DFT results

With CHGNet 0.3.0 (machine-learned potential), we obtain for Cu$_2$BaO$_2$ (No. 141) (biaxial ε$_∥$ = -1.5%, (100) plane) a volume of 16.6 Å3/atom. Measurements on unstrained Cu2BaO2 (I41/amd) find a volume of 16.48 Å³/atom (diffraction).